Computed values

Task: estimate the an estimate of Ce³⁺'s light (r2SCAN+U ΔSCF and a learned potential's force constants) result for monoclinic Sr3Si2O7 in P2_1/c.
Answer: estimated ΔE_Stokes(Ce³⁺) 0.52 eV and est. emission FWHM per band (Ce³⁺ doublet, 300 K) 289 meV

Task: estimate the an estimate of Ce³⁺'s light (PBEsol ΔSCF and a learned potential's force constants) result for triclinic LiBaAl3N4 in P-1.
Answer: estimated ΔE_Stokes(Ce³⁺) 0.11 eV and est. emission FWHM per band (Ce³⁺ doublet, 300 K) 137 meV

Task: estimate the an estimate of Ce³⁺'s light (r2SCAN+U ΔSCF and a learned potential's force constants) result for monoclinic ordered LiSrGa0.75Al0.25N2 in Pm.
Answer: estimated ΔE_Stokes(Ce³⁺) 0.27 eV and est. emission FWHM per band (Ce³⁺ doublet, 300 K) 211 meV

Task: estimate the an estimate of Ce³⁺'s light (r2SCAN+U ΔSCF and a learned potential's force constants) result for monoclinic ordered Li4Ba1.5Sr1.5Si2N6 in P2 (site: Sr1).
Answer: estimated ΔE_Stokes(Ce³⁺) 0.27 eV and est. emission FWHM per band (Ce³⁺ doublet, 300 K) 215 meV

Task: estimate the an estimate of Ce³⁺'s light (PBEsol ΔSCF and a learned potential's force constants) result for monoclinic NaBa2SrCaB3N6 in C2/m (site: Sr).
Answer: estimated ΔE_Stokes(Ce³⁺) 0.29 eV and est. emission FWHM per band (Ce³⁺ doublet, 300 K) 223 meV

Task: estimate the an estimate of Ce³⁺'s light (PBEsol ΔSCF and a learned potential's force constants) result for LaY(BO3)2 in Pmc21.
Answer: estimated ΔE_Stokes(Ce³⁺) 0.48 eV and est. emission FWHM per band (Ce³⁺ doublet, 300 K) 281 meV

Q: What does an estimate of Ce³⁺'s light (r2SCAN+U ΔSCF and a learned potential's force constants) give for orthorhombic Y2HfO5 in Cmcm?
A: The estimated ΔE_Stokes(Ce³⁺) is 0.54 eV and the est. emission FWHM per band (Ce³⁺ doublet, 300 K) is 314 meV.

Task: estimate the an estimate of Ce³⁺'s light (r2SCAN+U ΔSCF and a learned potential's force constants) result for SrHf(BO3)2 in R-3.
Answer: estimated ΔE_Stokes(Ce³⁺) 0.14 eV and est. emission FWHM per band (Ce³⁺ doublet, 300 K) 151 meV

Task: estimate the an estimate of Ce³⁺'s light (r2SCAN+U ΔSCF and a learned potential's force constants) result for orthorhombic RbBa2Sr2Ca2H5S4 in Ccce.
Answer: estimated ΔE_Stokes(Ce³⁺) 0.38 eV and est. emission FWHM per band (Ce³⁺ doublet, 300 K) 324 meV

Q: What does an estimate of Ce³⁺'s light (r2SCAN+U ΔSCF and a learned potential's force constants) give for monoclinic ordered CsBa0.5Sr0.5I3 in P2_1/c?
A: The estimated ΔE_Stokes(Ce³⁺) is 0.11 eV and the est. emission FWHM per band (Ce³⁺ doublet, 300 K) is 127 meV.

Q: What does an estimate of Ce³⁺'s light (r2SCAN+U ΔSCF and a learned potential's force constants) give for orthorhombic Ba2In2Si3O10S in Pca2_1?
A: The estimated ΔE_Stokes(Ce³⁺) is 0.20 eV and the est. emission FWHM per band (Ce³⁺ doublet, 300 K) is 182 meV.

Task: estimate the an estimate of Ce³⁺'s light (r2SCAN+U ΔSCF and a learned potential's force constants) result for monoclinic SrAlSiN3 in Cc.
Answer: estimated ΔE_Stokes(Ce³⁺) 0.52 eV and est. emission FWHM per band (Ce³⁺ doublet, 300 K) 285 meV